When B1 CaO is calculated with PBEsol, the volume per atom is 13.5 Å^3/atom. Experimentally, it has a volume of 13.97 Å³/atom (293 K, diffraction).